Compound; Symmetry; Case; Method; Remark; Result; experimental value
AlN₃Sc₂; Pmmm; -; DFT-LDA; -; min. optical phonon freq. at Γ (imag. as negative) 142.7 cm^-1; -
LaYV2O8; I-4m2; -; TM; -; theoretical minimum direct energy gap 3.036 eV; -
stannite CdCu₂SiTe₄; -; under biaxial strain of +1% in the (001) plane; DFT (PBEsol); -; min. optical phonon freq. at Γ (imag. as negative) 41.71 cm^-1; -
ferroelectric orthorhombic HfO₂; -; uniaxial strain ∥ [001]: -4.5%, transverse dimensions constant; r2SCAN meta-GGA; -; "average distance from each atom to its closest neighbor 2.038 Å; shortest bond length from O to its first coordination sphere 2.013 Å; distance from oxygen to the furthest atom in its first coordination sphere 2.184 Å"; -
Ga2SSe2; I41md; -; DFT (PBEsol); -; "frequency of the highest optical mode at Γ in the computed cell 374.8 cm^-1; hole effective mass (harmonic mean over directions) 0.378 m_0"; -
CsNaS; P42/mmc; -; GAM; -; average volume per atom 38.8 A^3/atom; CsNaS (P4/nmm): volume = 30.43 Å³/atom (diffraction)
P₅Y; P2₁/m; ε_[010] = +1.6%, uniaxial; DFT (PBEsol); without LO-TO splitting; highest phonon wavenumber at q = 0 (without LO–TO splitting) 488 cm^-1; -
Sr2PdPtPb6; Amm2; -; BEEF-vdW; -; density of states within about 0.2 eV of the Fermi energy 0.423 states/eV per atom; -